Calculated properties

| Formula | Symmetry | Method | Mean atomic volume [Å³ per atom] | measured |
|---|---|---|---|---|
| GdPt₂ | No. 227 | r2SCAN+rVV10 | 19 | volume = 18.54 Å³/atom (diffraction) |